{"formula": "CrMoN2", "sg": "Pmm2, No. 25", "xc": "PBEsol", "average volume per atom [Å^3/atom]": 9}
{"formula": "MgZnO2", "sg": "Cm, No. 8", "xc": "PBEsol", "average volume per atom [Å^3/atom]": 12}
{"formula": "MgCdZn2S4", "sg": "P3m1, No. 156", "case": "biaxial ε_∥ = +2%, (0001) plane", "xc": "SevenNet-0 (machine-learned potential)", "average volume per atom [Å^3/atom]": 23}
{"formula": "GeSb2Se4", "sg": "R-3m, No. 166", "xc": "r²SCAN", "average volume per atom [Å^3/atom]": 24}
{"formula": "ScAu2FeO4", "sg": "C2/m, No. 12", "case": "biaxial ε_∥ = -1%, (001) plane", "xc": "PBE", "average volume per atom [Å^3/atom]": 13}
{"formula": "SnGe9", "sg": "R3m, No. 160", "xc": "SCAN", "average volume per atom [Å^3/atom]": 24}
{"formula": "PdSnSb2", "sg": "R3m, No. 160", "xc": "PBEsol", "average volume per atom [Å^3/atom]": 30}
{"formula": "WSi2", "sg": "P4/mmm, No. 123", "xc": "RPBE", "average volume per atom [Å^3/atom]": 16, "experiment": "WSi2 (I4/mmm): volume 13.48 Å³/atom (diffraction)"}
{"formula": "AuGaTe2", "sg": "P3m1", "case": "-2% biaxial strain in the (0001) plane", "xc": "LDA", "average volume per atom [Å^3/atom]": 29}
{"formula": "bcc Na", "xc": "PET-OMat-S (machine-learned potential)", "average volume per atom [Å^3/atom]": 37, "experiment": "volume 39.49 Å³/atom (293 K, diffraction)"}
{"formula": "2H-InAs", "xc": "GFN1-xTB (tight binding)", "average volume per atom [Å^3/atom]": 28, "experiment": "InAs (F-43m): volume 27.79 Å³/atom (diffraction)"}
{"formula": "LaNdFeO4", "sg": "I4mm", "xc": "SevenNet-0 (machine-learned potential)", "average volume per atom [Å^3/atom]": 15}
{"formula": "LaScO3", "sg": "I4/mcm, No. 140", "xc": "PW91", "average volume per atom [Å^3/atom]": 13, "experiment": "LaScO3 (Pnma): volume 13.31 Å³/atom (diffraction)"}
{"formula": "InGa3AlN5", "sg": "Cm, No. 8", "xc": "PBE", "average volume per atom [Å^3/atom]": 12}
{"formula": "wurtzite GaP", "sg": "P63mc, No. 186", "xc": "LDA", "average volume per atom [Å^3/atom]": 20, "experiment": "GaP (F-43m): volume 20.24 Å³/atom (diffraction)"}
{"formula": "rhombohedral Sb", "case": "biaxial ε_∥ = -2%, (0001) plane", "xc": "SCAN", "average volume per atom [Å^3/atom]": 29, "experiment": "unstrained Sb (R-3m): volume 29.96 Å³/atom (4 K, diffraction)"}
{"formula": "NbWMo", "sg": "Fmm2, No. 42", "case": "biaxial ε_∥ = +2.4%, (001) plane", "xc": "PET-OMat-S (machine-learned potential)", "average volume per atom [Å^3/atom]": 17}
{"formula": "Sc3AlN4", "sg": "Pmmm, No. 47", "xc": "r²SCAN", "average volume per atom [Å^3/atom]": 11}
{"formula": "PbBi2Te4", "sg": "I-4m2", "case": "at 3 GPa", "xc": "PBEsol+SOC", "average volume per atom [Å^3/atom]": 33}
{"formula": "10H-ZnS", "sg": "P63mc", "case": "started as P63mc", "xc": "SevenNet-l3i5 (machine-learned potential)", "average volume per atom [Å^3/atom]": 20, "experiment": "volume 19.76 Å³/atom (10-layer polytype, diffraction)"}
{"formula": "Br2Cl3F3", "sg": "Cm, No. 8", "case": "biaxial ε_∥ = +1.5%, (001) plane", "xc": "LDA", "remark": "doubtful: it relaxed to a cell whose proportions differ from the given one's by over 8%", "average volume per atom [Å^3/atom]": 20}
{"formula": "In5AlP6", "sg": "Pm", "xc": "PET-OMat-S (machine-learned potential)", "average volume per atom [Å^3/atom]": 25}
{"formula": "Sr2ZrRuO6", "sg": "P4/mmm, No. 123", "xc": "PBE", "average volume per atom [Å^3/atom]": 14}
{"formula": "Mn4Si3Sb5", "sg": "P-4m2, No. 115", "xc": "PBE", "average volume per atom [Å^3/atom]": 18}
{"formula": "HfTaNb2Si4", "sg": "Pmmm", "xc": "PBE", "average volume per atom [Å^3/atom]": 16}
{"formula": "W4Se7Te", "sg": "P3m1, No. 156", "case": "biaxial ε_∥ = -3%, (0001) plane", "xc": "PBE+D3(BJ)", "average volume per atom [Å^3/atom]": 19}
{"formula": "YSc2Al3N6", "sg": "C2/m, No. 12", "case": "biaxial ε_∥ = -2%, (001) plane", "xc": "PBEsol", "average volume per atom [Å^3/atom]": 10}
{"formula": "TaGeSi", "sg": "I4mm, No. 107", "case": "uniaxial [110] strain of -2%", "xc": "PBEsol", "average volume per atom [Å^3/atom]": 15}
{"formula": "NaTiNBr", "sg": "R3m, No. 160", "case": "biaxial ε_∥ = +1%, (11-20) plane", "xc": "CHGNet 0.3.0 (machine-learned potential)", "average volume per atom [Å^3/atom]": 17}
{"formula": "Al2NP", "sg": "P-4m2, No. 115", "case": "biaxial ε_∥ = +0.8%, (110) plane", "xc": "PET-OMAD-S (machine-learned potential)", "average volume per atom [Å^3/atom]": 15}
{"formula": "MnBiTe3", "sg": "C2/m", "xc": "rev-vdW-DF2", "average volume per atom [Å^3/atom]": 30}
{"formula": "Nb3W3Zn4", "sg": "Amm2, No. 38", "xc": "PBE", "average volume per atom [Å^3/atom]": 16}